First-principles data

## Rb2PuS3 in C2/m
r2SCAN+rVV10 shifted to the HSE06 gap results
refractive index extrapolated to infinite wavelength: 2.28
high-frequency dielectric constant ε∞: 5.21
589 nm refractive index: 2.35
Δn(λ → ∞): 0.286
birefringence at a wavelength of 589 nm: 0.447
direct absorption edge (α = 1 μm⁻¹): 1.74 eV

## Tl2BiAuBr6 in P1
r2SCAN+rVV10 shifted to the HSE06 gap results
refractive index extrapolated to infinite wavelength: 2.25
high-frequency dielectric constant ε∞: 5.05
589 nm refractive index: 2.37
Δn(λ → ∞): 0.120
birefringence at a wavelength of 589 nm: 0.131
Abbe number: 13

## Na3LiBe2H8 in P-3m1
r2SCAN shifted to the HSE06 gap results
refractive index extrapolated to infinite wavelength: 1.69
high-frequency dielectric constant ε∞: 2.85
589 nm refractive index: 1.72
Δn(λ → ∞): 0.022
birefringence at a wavelength of 589 nm: 0.024
Abbe number: 30

## AgCrZrS4 in P2/m
r2SCAN shifted to the HSE06 gap results
refractive index extrapolated to infinite wavelength: 3.02
high-frequency dielectric constant ε∞: 9.12
589 nm refractive index: 3.71
Δn(λ → ∞): 0.218
birefringence at a wavelength of 589 nm: 0.429
direct absorption edge (α = 1 μm⁻¹): 1.50 eV

## Nb3SeCl7 in P3m1
r2SCAN+rVV10 shifted to the HSE06 gap results
refractive index extrapolated to infinite wavelength: 2.52
high-frequency dielectric constant ε∞: 6.37
589 nm refractive index: 2.34
Δn(λ → ∞): 0.371
birefringence at a wavelength of 589 nm: 0.273
direct absorption edge (α = 1 μm⁻¹): 1.66 eV

## C8H7ClO in P212121
r2SCAN+rVV10 shifted to the HSE06 gap results
refractive index extrapolated to infinite wavelength: 1.77
high-frequency dielectric constant ε∞: 3.13
589 nm refractive index: 1.82
Δn(λ → ∞): 0.332
birefringence at a wavelength of 589 nm: 0.380
Abbe number: 22

## TlSnVBr6 in P312
r2SCAN+U+rVV10 shifted to the HSE06 gap results
refractive index extrapolated to infinite wavelength: 2.44
high-frequency dielectric constant ε∞: 5.95
589 nm refractive index: 2.23
Δn(λ → ∞): 0.356
birefringence at a wavelength of 589 nm: 0.259
direct absorption edge (α = 1 μm⁻¹): 1.01 eV

## Pb2NpCl8 in C2/m
r2SCAN+rVV10 shifted to the HSE06 gap results
refractive index extrapolated to infinite wavelength: 1.94
high-frequency dielectric constant ε∞: 3.77
589 nm refractive index: 2.00
Δn(λ → ∞): 0.093
birefringence at a wavelength of 589 nm: 0.106
Abbe number: 23

## CsAcPdO3 in C2/m
r2SCAN shifted to the HSE06 gap results
refractive index extrapolated to infinite wavelength: 2.15
high-frequency dielectric constant ε∞: 4.61
589 nm refractive index: 2.25
Δn(λ → ∞): 0.270
birefringence at a wavelength of 589 nm: 0.381
direct absorption edge (α = 1 μm⁻¹): 3.06 eV

## Rb2NaI3 in Immm
r2SCAN+rVV10 shifted to the HSE06 gap results
refractive index extrapolated to infinite wavelength: 1.74
high-frequency dielectric constant ε∞: 3.04
589 nm refractive index: 1.79
Δn(λ → ∞): 0.006
birefringence at a wavelength of 589 nm: 0.007
Abbe number: 26

## KAsBr4 in C2/c
r2SCAN+rVV10 shifted to the HSE06 gap results
refractive index extrapolated to infinite wavelength: 2.13
high-frequency dielectric constant ε∞: 4.53
589 nm refractive index: 2.26
Δn(λ → ∞): 0.122
birefringence at a wavelength of 589 nm: 0.162
Abbe number: 11

## Na3PaGe2Se6 in C2/m
r2SCAN+rVV10 shifted to the HSE06 gap results
refractive index extrapolated to infinite wavelength: 2.81
high-frequency dielectric constant ε∞: 7.89
589 nm refractive index: 3.17
Δn(λ → ∞): 0.401
birefringence at a wavelength of 589 nm: 0.625
direct absorption edge (α = 1 μm⁻¹): 2.34 eV

## C15H13N3OS2 in P-1
r2SCAN+rVV10 shifted to the HSE06 gap results
refractive index extrapolated to infinite wavelength: 1.84
high-frequency dielectric constant ε∞: 3.40
589 nm refractive index: 1.91
Δn(λ → ∞): 0.407
birefringence at a wavelength of 589 nm: 0.472
Abbe number: 17

## C6H6Br2Cl2CuN4 in C2/c
r2SCAN+rVV10 shifted to the HSE06 gap results
refractive index extrapolated to infinite wavelength: 1.79
high-frequency dielectric constant ε∞: 3.22
589 nm refractive index: 1.87
Δn(λ → ∞): 0.094
birefringence at a wavelength of 589 nm: 0.181
direct absorption edge (α = 1 μm⁻¹): 2.71 eV

## C8H12BiCu2I5N4 in P-1
r2SCAN+rVV10 shifted to the HSE06 gap results
refractive index extrapolated to infinite wavelength: 2.03
high-frequency dielectric constant ε∞: 4.14
589 nm refractive index: 2.14
Δn(λ → ∞): 0.076
birefringence at a wavelength of 589 nm: 0.121
Abbe number: 12

## BaZn2Si2O7 in Cmcm
r2SCAN shifted to the HSE06 gap results
refractive index extrapolated to infinite wavelength: 1.66
high-frequency dielectric constant ε∞: 2.76
589 nm refractive index: 1.68
Δn(λ → ∞): 0.034
birefringence at a wavelength of 589 nm: 0.036
Abbe number: 60

## Li3MnTeO6 in C2
r2SCAN+U shifted to the HSE06 gap results
refractive index extrapolated to infinite wavelength: 1.86
high-frequency dielectric constant ε∞: 3.44
589 nm refractive index: 1.89
Δn(λ → ∞): 0.178
birefringence at a wavelength of 589 nm: 0.199
Abbe number: 32

## 4H-carborundum
r2SCAN shifted to the HSE06 gap results
refractive index extrapolated to infinite wavelength: 2.50
high-frequency dielectric constant ε∞: 6.25
589 nm refractive index: 2.57
Δn(λ → ∞): 0.043
birefringence at a wavelength of 589 nm: 0.051
Abbe number: 31
observed: refractive index = 2.64 (4H, at 600 nm), electronic permittivity = 6.56 (4H, in the basal plane); SiC (4-layer polytype, P63mc): size of the birefringence = 0.0543 (doped, at 584 nm, interference fringes in a prism)

## Na2Pb2InBr7 in Imm2
r2SCAN shifted to the HSE06 gap+SOC results
refractive index extrapolated to infinite wavelength: 2.18
high-frequency dielectric constant ε∞: 4.74
589 nm refractive index: 2.36
Δn(λ → ∞): 0.138
birefringence at a wavelength of 589 nm: 0.210
direct absorption edge (α = 1 μm⁻¹): 1.73 eV

## Tl2SrTa2O7 in C2/m
r2SCAN+rVV10 shifted to the HSE06 gap results
refractive index extrapolated to infinite wavelength: 2.24
high-frequency dielectric constant ε∞: 5.03
589 nm refractive index: 2.32
Δn(λ → ∞): 0.095
birefringence at a wavelength of 589 nm: 0.110
Abbe number: 22

## MgH2Cl2 in C2/m
r2SCAN+rVV10 shifted to the HSE06 gap results
refractive index extrapolated to infinite wavelength: 1.58
high-frequency dielectric constant ε∞: 2.48
589 nm refractive index: 1.59
Δn(λ → ∞): 0.045
birefringence at a wavelength of 589 nm: 0.047
Abbe number: 53

## KTlSiSe3 in C2/m
r2SCAN+rVV10 shifted to the HSE06 gap results
refractive index extrapolated to infinite wavelength: 2.41
high-frequency dielectric constant ε∞: 5.80
589 nm refractive index: 2.60
Δn(λ → ∞): 0.174
birefringence at a wavelength of 589 nm: 0.241
direct absorption edge (α = 1 μm⁻¹): 2.91 eV

## NaAg2CuCl6 in P1
r2SCAN shifted to the HSE06 gap results
refractive index extrapolated to infinite wavelength: 2.72
high-frequency dielectric constant ε∞: 7.38
589 nm refractive index: 1.37
Δn(λ → ∞): 1.105
birefringence at a wavelength of 589 nm: 0.841
direct absorption edge (α = 1 μm⁻¹): 1.11 eV

## NaTlIrF6 in P-31c
r2SCAN shifted to the HSE06 gap results
refractive index extrapolated to infinite wavelength: 1.61
high-frequency dielectric constant ε∞: 2.60
589 nm refractive index: 1.66
Δn(λ → ∞): 0.008
birefringence at a wavelength of 589 nm: 0.033
direct absorption edge (α = 1 μm⁻¹): 1.95 eV